Computed values

We ran GLLB-SC on Li₃Sb [No. 225] (-2.4% isotropic strain within the (111) plane) and found that its calculated Eg is 1.57 eV. As measured, unstrained Li3Sb (β, Fm-3m) has a band gap of 1.25 eV. We ran DFT (LDA) on GeSiAs₂O [No. 9] and found that its reciprocal of the direction-averaged inverse hole effective mass is 0.503 m₀. We ran HSEsol on La2MnSiO6 [P-1] (remark: not the ground state) and found that its largest on-site spin moment is 4.187 μ_B. When NbP [No. 187] (-0.75% isotropic strain within the (0001) plane) is calculated with DFT-PBEsol, the lattice parameter a is 3.266 Å, the unit-cell parameter c is 3.339 Å, the ρ_calc is 6.668 g/cm³, the average nearest-neighbor distance ⟨dNN⟩ is 2.519 Å, the shortest P nearest-neighbour distance is 2.519 Å and the longest P–X distance (X = first-shell neighbor) is 2.519 Å. Experimentally, unstrained NbP (tetragonal, I41md) has a density of 6.5 g/cm³ (298 K). When ordered PbZr₀.₅Ti₀.₅O₃ [No. 123] (at a pressure of 7.5 GPa) is calculated with PET-OMat-S (machine-learned potential), the volume is 13.0 Å3/atom. When CdZn₅S₆ [No. 156] (+2% isotropic strain within the (0001) plane) is calculated with DFT-PBE, the calculated Eg is 1.53 eV. When ordered In₀.₅Ga₀.₅P [No. 156] is calculated with PBE0, the calculated Eg is 2.08 eV. Measurements on In0.5Ga0.5P (phase not stated) find a band gap of 1.8 eV. We ran DFT-PBE on ordered PdPtGe₀.₅Si₀.₅ [No. 187] and found that its N(E) within ~0.2 eV of EF is 0.570 states/eV per atom. We ran PBE0@PBE on Li₄TeO₅ [No. 2] (-4.5% biaxial strain parallel to (010), zero out-of-plane strain) and found that its calculated Eg is 5.79 eV. When GaN [P-6m2] is calculated with SCAN, the N(E) within ~0.2 eV of EF is 0.188 states/eV per atom, the mean Fermi velocity ⟨vF⟩ is 5.182 10⁵ m/s and the energy relative to wurtzite is 1002 meV atom⁻¹. When CuIn [P4/mmm] (started as P4/mmm) is calculated with DFT (LDA), the N(E) within ~0.2 eV of EF is 0.368 states/eV per atom and the mean Fermi velocity ⟨vF⟩ is 11.18 10⁵ m/s. We ran DFT (LDA) on HfSnS₂Se₂ [No. 10] (+3% isotropic strain within the (100) plane) and found that its volume is 23.6 Å3/atom. When ordered LiTa₀.₅Nb₀.₅S₃ [No. 146] (+2% isotropic strain within the (0001) plane) is calculated with DFT-PBE, the E(ε) − E(0) is 4.453 meV atom⁻¹ and the average in-plane stress (tensile positive) is 1.791 GPa. When YIn₂N₃ [No. 71] (+1.6% isotropic strain within the (001) plane) is calculated with PET-OMat-S (machine-learned potential), the volume is 13.9 Å3/atom. We ran DFT-PBE on Pb₃WO₅BrCl [No. 63] (-3% biaxial strain parallel to (010), zero out-of-plane strain) (remark: doubtful) and found that its conduction-band effective mass is 1.98 m₀. When TiMo2NiSi4 [Pm] is calculated with rev-vdW-DF2 (remark: doubtful: it includes the strain energy of another functional's geometry), the ΔHf is -0.36 eV per atom. When SnSi₅ [No. 156] (+2.4% isotropic strain within the (0001) plane) is calculated with TPSS, the volume is 23.4 Å3/atom. We ran DFT-PBE on MgZn₆Se₇ [No. 160] (+0.8% isotropic strain within the (0001) plane) and found that its lattice parameter a is 4.112 Å, its unit-cell parameter c is 69.74 Å, its ρ_calc is 4.728 g/cm³, its average nearest-neighbor distance ⟨dNN⟩ is 2.491 Å, its shortest Se nearest-neighbour distance is 2.482 Å and its longest Se–X distance (X = first-shell neighbor) is 2.601 Å. We ran r²SCAN+rVV10 on 2H-WSe₂ (-4.5% biaxial strain parallel to (0001), zero out-of-plane strain) and found that its calculated minimum direct energy gap is 1.780 eV. When unstrained WSe2 (P63/mmc) is measured, the smallest direct gap is 1.62 eV (spectroscopic ellipsometry). When zinc blende BN is calculated with PBE+D3(BJ), the calculated Eg is 4.52 eV. Experiment gives it a band gap of 6.0 eV (cubic, uncertainty 0.5 eV, X-ray emission spectra). When chalcopyrite ZnGeAs₂ [No. 122] (+0.5% uniaxial deformation along [001]) is calculated with PET-OMat-S (machine-learned potential), the volume is 23.6 Å3/atom. In experiments on unstrained ZnGeAs2 (I-42d), the volume is 22.40 Å³/atom (diffraction). When EuPdCdCu [F-43m] is calculated with DFT-PBEsol, the volume is 19.1 Å3/atom. When BiSbO4 [Cmmm] is calculated with vdW-DF-cx (remark: without LO-TO splitting), the highest-frequency Γ mode without LO–TO splitting is 650 1/cm. In experiments on BiSbO4 (C2/c), the highest zone-centre phonon is 783 cm⁻¹ (powder, Raman). When Ga₂AlAs₃ [No. 156] is calculated with RPBE, the shear modulus (VRH average) is 39.42 GPa, the modulus of elasticity (Hill average) is 96.76 GPa, the single-crystal elastic constant C11 is 117.9 GPa, the single-crystal elastic constant C12 is 33.13 GPa and the single-crystal elastic constant C13 is 26.22 GPa.